Simulation summary

ZB GaAs (6 GPa) was studied in GFN1-xTB (tight binding), where its atomic volume equals 22.1 A^3/atom. In the lab, GaAs (F-43m) at ambient pressure shows a volume of 22.59 Å³/atom (diffraction).